DFT results

Calculations on Ga4PtCs6S10 (Immm) with r2SCAN yield an average volume per atom of 32.7 Å^3/atom.

Calculations on Bi2Se3 (C2/m) with r²SCAN+rVV10 yield an average volume per atom of 29.8 Å^3/atom. As measured, Bi2Se3 (R-3m) has a volume of 28.38 Å³/atom (diffraction).

With HSE06, we obtain for Bi2O3 (C2) an average volume per atom of 18.9 Å^3/atom. Experiment gives Bi2O3 (P-421c) a volume of 16.91 Å³/atom (diffraction).

Calculations on chalcopyrite ZnSiAs2 (I-42d) with r2SCAN yield an average volume per atom of 21.5 Å^3/atom.

With HSE06+D3, we obtain for CdLiNaGeS4 (Pc) an average volume per atom of 22.1 Å^3/atom.

With HSEsol, we obtain for Tl2GeO3 (P-1) an average volume per atom of 18.9 Å^3/atom.

With r2SCAN, we obtain for InLaSrSiO6 (R3) an average volume per atom of 11.8 Å^3/atom.

With r²SCAN+rVV10, we obtain for Ba3As14 (R-3m) an average volume per atom of 38.7 Å^3/atom. Experimentally, Ba3As14 (P21/c) has a volume of 27.58 Å³/atom (diffraction).

With r2SCAN, we obtain for ZnAu3 (I4/mmm) an average volume per atom of 16.6 Å^3/atom. Experimentally, ZnAu3 (Cmce) has a volume of 16.26 Å³/atom (diffraction).

Calculations on ZrHf3RbN5 (R3m) with r2SCAN yield an average volume per atom of 13.4 Å^3/atom.

Calculations on Sn3Pt4Tb6 (I4/mcm) with r2SCAN yield an average volume per atom of 24.2 Å^3/atom.

Calculations on RhPd5Te4 (P1) with r2SCAN yield an average volume per atom of 21.2 Å^3/atom.

With r²SCAN+rVV10, we obtain for LaTa3Se6 (P63/mcm) an average volume per atom of 23.3 Å^3/atom.

With r2SCAN, we obtain for Sn4CuPt3 (P-3m1) an average volume per atom of 19.9 Å^3/atom.

With r2SCAN, we obtain for Mg2Zr3N5 (Cmmm) an average volume per atom of 11.5 Å^3/atom.

Calculations on ZrNbFe3Rh (R3m) with r2SCAN yield an average volume per atom of 14.8 Å^3/atom.

Calculations on Pt2Ge5 (C2/c) with r2SCAN yield an average volume per atom of 17.8 Å^3/atom.

With r2SCAN, we obtain for Zr5C3N2 (R-3m) an average volume per atom of 12.7 Å^3/atom.

Calculations on InTe (Cmcm) with r²SCAN+rVV10 yield an average volume per atom of 31.1 Å^3/atom. As measured, InTe (Fm-3m) has a volume of 29.22 Å³/atom (diffraction).

With r²SCAN+rVV10, we obtain for Ba2C3 (C2/m) an average volume per atom of 20.3 Å^3/atom.

With r2SCAN, we obtain for InBrF2 (C2221) an average volume per atom of 18.5 Å^3/atom.

With HSEsol, we obtain for LuP2O2N3 (P21/c) an average volume per atom of 10.9 Å^3/atom.

Calculations on Cu2Mo3O12 (R-3c) with r²SCAN+U yield an average volume per atom of 16.7 Å^3/atom.

With HSE06, we obtain for K4Zn2OS3 (Cm) an average volume per atom of 24.1 Å^3/atom.

Calculations on Ru16Si16H (I4/mmm) (no spin) with r2SCAN yield an average volume per atom of 12.1 Å^3/atom.

Calculations on Zr3C2 (P-3m1) (no spin) with r²SCAN+rVV10 yield an average volume per atom of 15.6 Å^3/atom.

With r²SCAN+rVV10, we obtain for AlZn2SbN4 (Pc) an average volume per atom of 12.1 Å^3/atom.

With r2SCAN, we obtain for Ba2LuTaO6 (I4/m) an average volume per atom of 14.8 Å^3/atom.

With r2SCAN, we obtain for Au4In3Sb3 (P3m1) an average volume per atom of 24.2 Å^3/atom.

Calculations on V6B12H (P-62m) (no spin) with r2SCAN yield an average volume per atom of 7.5 Å^3/atom.

Calculations on Gd8PbO13 (P21/m) with r2SCAN yield an average volume per atom of 15.0 Å^3/atom.

Calculations on Ti3Sc4N5 (P63/mmc) with r2SCAN yield an average volume per atom of 12.2 Å^3/atom.